[r2SCAN+D3(BJ)] WTe2 in Pmn21, -1.2% biaxial strain in the (001) plane: N(E) within ~0.4 eV of E_F = 0.207 states/eV per atom, energy relative to the unstrained structure = 4.267 meV per atom, mean biaxial stress (tension positive) = -2.253 GPa
[PBEsol] HfVTi2O8 in Cmm2, +0.5% biaxial strain in the (100) plane (remark: doubtful: the average over energy may be far from the value at the Fermi level itself, and can even change the other way): N(E) within ~0.4 eV of E_F = 0.280 states/eV per atom
[PBEsol] NbTi5O12 in #12 (remark: doubtful: the average over energy may be far from the value at the Fermi level itself, and can even change the other way): N(E) within ~0.4 eV of E_F = 0.274 states/eV per atom
[WC] MoCoSi in #38, uniaxially strained by +0.5% along [001]: N(E) within ~0.4 eV of E_F = 0.681 states/eV per atom
[rev-vdW-DF2] RbTe2Se6 in #166, at a pressure of 3 GPa: N(E) within ~0.4 eV of E_F = 0.562 states/eV per atom
[PBEsol] Pt4Pd3NiSi8 in Pm, +3% biaxial strain in the (001) plane, other dimensions held: N(E) within ~0.4 eV of E_F = 0.293 states/eV per atom, mean biaxial stress (tension positive) = 10.49 GPa
[WC] Zr3TiN4 in P4/mmm: N(E) within ~0.4 eV of E_F = 0.383 states/eV per atom
[MS2] Ti5NbC3N3 in Cm, -0.8% uniaxial strain along [100]: N(E) within ~0.4 eV of E_F = 0.318 states/eV per atom
[LDA] SrFeO2 in #123, moments aligned ferromagnetically: N(E) within ~0.4 eV of E_F = 0.474 states/eV per atom, spin polarisation near the Fermi level = -59.22 %, largest single-site spin moment (m_max) = 2.240 μ_B [measured: SrFeO2 (P4/mmm): ordered moment 3.6 μB (for Fe, 10 K, neutron powder diffraction)]
[r²SCAN] simple cubic Sn, initial space group R-3m: N(E) within ~0.4 eV of E_F = 0.534 states/eV per atom
[PBE+D3(BJ)] ordered TaW0.5Mo0.5Se4 in #156, uniaxially strained by -0.75% along [11-20]: N(E) within ~0.4 eV of E_F = 0.353 states/eV per atom, energy relative to the unstrained structure = 0.625 meV per atom, uniaxial stress σ (positive in tension) = -1.222 GPa
[PBEsol] Ta4Co6RhCu in Cm, at 1.5 GPa: N(E) within ~0.4 eV of E_F = 1.266 states/eV per atom, spin polarisation near the Fermi level = -7.82 %, largest single-site spin moment (m_max) = 0.865 μ_B
[PBE] CrTaC2 in #166, AFM, alternating (10-11) planes: N(E) within ~0.4 eV of E_F = 0.287 states/eV per atom, largest single-site spin moment (m_max) = 2.251 μ_B, total energy with respect to the ferromagnetically initialized calculation = -20.22 meV per Cr atom
[PBEsol] VSiC2 in #6: N(E) within ~0.4 eV of E_F = 0.523 states/eV per atom, spin polarisation near the Fermi level = 9.01 %, largest single-site spin moment (m_max) = 0.373 μ_B
[PW91] SnW3O8 in #148, at the lattice parameters of Zr3SnO8: N(E) within ~0.4 eV of E_F = 0.397 states/eV per atom
[WC] Sr3Nb2SnO9 in P-3m1: N(E) within ~0.4 eV of E_F = 0.271 states/eV per atom
[PBE] LuB4 in #127: N(E) within ~0.4 eV of E_F = 0.106 states/eV per atom
[r²SCAN] TaMo3S5Se3 in #6, uniaxially strained by -1.5% along [001]: N(E) within ~0.4 eV of E_F = 0.214 states/eV per atom
[vdW-DF] Ti3ReTe8 in #187, at a pressure of 0.5 GPa: N(E) within ~0.4 eV of E_F = 0.550 states/eV per atom
[WC] Ti7NbC4 in #160, (10-10)-plane biaxial strain: -1.2%: N(E) within ~0.4 eV of E_F = 0.566 states/eV per atom
[revPBE+D3(BJ)] GaB6As5Sb2 in #160: N(E) within ~0.4 eV of E_F = 0.047 states/eV per atom
[RPBE] Zr2CN in #164: N(E) within ~0.4 eV of E_F = 0.233 states/eV per atom
[PBE] Li2Zn2GaSb in #6, under biaxial strain of -3.6% in the (001) plane, other dimensions fixed: N(E) within ~0.4 eV of E_F = 0.154 states/eV per atom, energy relative to the unstrained structure = 21.16 meV per atom, mean biaxial stress (tension positive) = -5.533 GPa
[LDA] SbVS4 in #187, moments aligned ferromagnetically: N(E) within ~0.4 eV of E_F = 0.581 states/eV per atom, spin polarisation near the Fermi level = -11.09 %, largest single-site spin moment (m_max) = 0.514 μ_B
[PBEsol] LuFe2O4 in #166, AFM, alternating (10-10) planes: N(E) within ~0.4 eV of E_F = 0.450 states/eV per atom, largest single-site spin moment (m_max) = 3.246 μ_B, total energy with respect to the ferromagnetically initialised solution = -148.0 meV per Fe atom
[PBE] ordered Ba0.5Sr0.5Fe2Se3 in #38, moments aligned ferromagnetically: N(E) within ~0.4 eV of E_F = 0.624 states/eV per atom, spin polarisation near the Fermi level = 5.70 %, largest single-site spin moment (m_max) = 2.928 μ_B
[PBE+D3(BJ)] ordered HfS0.25Se1.25Te0.5 in #6: N(E) within ~0.4 eV of E_F = 0.390 states/eV per atom
[optB86b-vdW] Ge2BiGaTe5 in P3m1, P3m1 order with 30% unlike pairs: N(E) within ~0.4 eV of E_F = 0.342 states/eV per atom
[optB88-vdW] ordered NbReSe3.5Te0.5 in #6: N(E) within ~0.4 eV of E_F = 0.534 states/eV per atom
[PBE+D3(BJ)] Ta4TeSe7 in P3m1: N(E) within ~0.4 eV of E_F = 0.668 states/eV per atom
[PBEsol] Ti3V3Al2C4 in #156: N(E) within ~0.4 eV of E_F = 0.434 states/eV per atom
[PBE+D3(BJ)] Ga2YB3N6 in #156 (remark: doubtful): N(E) within ~0.4 eV of E_F = 0.276 states/eV per atom